DFT results

Within HSE06, huntite-type YAl3B4O12 (at 16 GPa) is found to have a calculated direct band gap of 7.624 eV. In the lab, YAl3B4O12 (R32) at ambient pressure shows an optical gap of 7.29 eV (vacuum-ultraviolet transmission cutoff).